According to r2SCAN meta-GGA, NaReSiO$_6$ (P2/c) has an energy of formation of -2.29 eV per atom. According to r2SCAN meta-GGA, Sr2TeO5 (Pnma) (no spin) has an energy of formation of -2.32 eV per atom. According to r2SCAN meta-GGA, SmS (Fm-3m) has a density of 6.67 g/cm³, an energy above competing phases of -78 meV/atom and a states at Fermi level of 0.44 per eV per atom. Experiment gives it a density of 5.69 g/cm³. At the G0W0 from r²SCAN level, kieserite-type FeSO$_4$·H$_2$O (start: r²SCAN) shows a band gap by G0W0 from r2SCAN of 4.97 eV, a least direct gap within one spin by G0W0 from r2SCAN of 4.98 eV, a splitting of the conduction edge between the spins by G0W0 from r2SCAN of 0.00 eV and a splitting of the valence edge between the spins by G0W0 from r2SCAN of 0.00 eV. At the r2SCAN meta-GGA level, TaOsAs (F-43m) shows a net moment of 0.00 μB per atom. According to HSE06 hybrid DFT, CaMo2O4 (I-4m2) has an energy of formation of -2.06 eV per atom. At the r²SCAN+D4 level, LaZn$_3$Bi$_2$Sb (R3m) shows a density of 7.33 g/cm³, an energy above competing phases of 126 meV/atom and a states at Fermi level of 0.01 per eV per atom. According to r²SCAN+U, Al$_2$Mo$_4$O$_9$ (P-3) has a bulk modulus of 211 GPa. At the r²SCAN+rVV10 level, BiCrBPTe6 (R3) shows an energy of formation of -0.19 eV per atom. According to r2SCAN meta-GGA, SrScO$_2$ (R-3m) has an energy of formation of -3.00 eV per atom. According to r2SCAN meta-GGA, Mg$_6$SiO$_8$ (Fm-3m) has a shear modulus of 121 GPa and a Young's modulus of 289 GPa. At the r2SCAN meta-GGA level, Ba$_4$Sm$_4$Zn$_2$Ni$_2$Mn$_2$Fe$_2$O$_{21}$ (P-4m2) shows a density of 6.98 g/cm³ and an energy above competing phases of 48 meV/atom. According to r2SCAN meta-GGA, LiSbN$_2$(11-23) (R-3m) has a surface energy of 0.93 J/m². At the r2SCAN meta-GGA level, Rb2SrBeH6 (Cmc21) shows a volume of 18.3 Å³ per atom. At the HSE06 hybrid DFT level, ZnSiN$_2$ (R-3m) shows a calculated least direct gap of 4.36 eV. At the r²SCAN+rVV10 level, Mn$_2$Sc$_2$Se$_5$ (C2/m) shows a volume of 22.0 Å³ per atom. According to r2SCAN meta-GGA, pseudowollastonite-type BaGeO$_3$ has a volume of 18.3 Å³ per atom. At the r2SCAN meta-GGA level, Ti$_2$CoPd$_5$ (I4/mmm) shows an energy of formation of -0.52 eV per atom. At the r2SCAN meta-GGA level, MnAlB$_4$ (P6/mmm) shows a shear modulus of 149 GPa and a Young's modulus of 352 GPa. According to r2SCAN meta-GGA, B20 CoSi has a lowest optical vibration at Γ of 205 cm⁻¹ and a highest vibration at Γ, without the longitudinal shift of 441 cm⁻¹. Experimentally, it has a highest zone-centre phonon of 420 cm⁻¹ (single crystal, infrared reflectivity). According to r²SCAN+rVV10, CoS (P1) (spin-restricted) has an energy of formation of -0.41 eV per atom. Experiment gives CoS (phase not stated) a formation enthalpy of -80.75 kJ/mol, or -0.4185 eV/atom (precipitated). According to r2SCAN meta-GGA, NiAlSi$_2$P$_4$ (I-42m) has a shear modulus of 34 GPa and a Young's modulus of 93 GPa. According to HSE06 hybrid DFT, LiAgFeNbO$_5$ (Cmc2$_1$) has a calculated band gap of 2.81 eV. At the r2SCAN meta-GGA level, Ti$_2$RhCu$_2$Ge$_2$Si$_2$ (Pnma) (spin-restricted) shows an energy of formation of -0.43 eV per atom.